Computed values

| crystal | space group | system | functional | remark | result | experimental value |
|---|---|---|---|---|---|---|
| MnS | R-3m | - | PBE0 | - | calculated bandgap energy 3.58 eV | - |
| cubic perovskite SnPbO3 | - | - | PBE | - | GH 81.29 GPa; Hill Young's modulus EH 206.2 GPa; c11 264.6 GPa; c12 90.44 GPa; c44 77.66 GPa | - |
| Chevrel-phase Mo6LiSe8 | - | +3% uniaxial strain along [1-100] | PBEsol | - | calculated bandgap energy 0.00 eV | unstrained Mo6LiSe8 (R-3): band gap = 0 eV (a metal, no gap) |
| FeRu | Pm-3m | - | r2SCAN+rVV10 | doubtful | volume 13.0 Å3/atom | - |
| ordered Ta0.25Nb0.75Co2 | P3m1 | spins ferromagnetic | PBEsol | - | cell parameter a 4.701 angstrom; c lattice constant 7.645 angstrom; density 10.57 g/cm^3; mean nearest-neighbour (NN) spacing 2.471 angstrom | - |
| TiO2(B) | C2/m | -1% uniaxial strain along [010] | Buckingham (force field) | - | volume 11.9 Å3/atom | unstrained TiO2 (P42/mnm): volume = 10.39 Å³/atom (300 K, diffraction) |
| Sn2InCuP4 | I-4 | - | PET-MAD-S 1.6 (machine-learned potential) | - | E_f -0.18 eV per atom | - |
| La3AlO6 | P3m1 | - | SevenNet-0 (machine-learned potential) | - | frequency of the lowest Γ-point optical mode (negative values denote imaginary frequencies) -227.5 1/cm | - |
| In2BPSb2 | C2/m | - | PBE | - | average distance from the B site to its 2 nearest neighbors 1.759 angstrom | - |
| TaAlBa2O6 | Fm-3m | - | MACE-MPA-0+D3(BJ) (machine-learned potential) | without LO-TO splitting | highest Γ-point phonon frequency 762 1/cm | - |
| RuNiSnSi | Pmn21 | +0.8% biaxial strain in the (100) plane | PET-MAD-S 1.6 (machine-learned potential) | - | volume 15.6 Å3/atom | - |
| SnVS4 | P2/m | -0.75% biaxial strain in the (100) plane | PBE+D3(BJ) | not the ground state | longest V bond length in the first coordination shell 2.387 angstrom; lattice strain Δd/d0 of the (100) planes 0.747 % | - |
| AlBP2 | P3m1 | - | PBEsol | - | density of states within about 0.4 eV of the Fermi energy 0.309 states/eV per atom | - |
| CaMgMnO4 | Fmm2 | - | SevenNet-l3i5 (machine-learned potential) | - | maximum zone-centre phonon frequency ω_max of the modelled cell 830.9 1/cm | - |
| Bi2MnCa | P4/nmm | - | PW91 | - | magnetization M 0.00 μ_B/atom | - |
| B2 CoAl | - | - | PBE | - | density of states within about 0.2 eV of the Fermi energy 0.430 states/eV per atom; GH 109.7 GPa; Hill Young's modulus EH 273.6 GPa; c12 129.7 GPa; c44 141.1 GPa; νH 0.247 | Young's modulus = 300 GPa |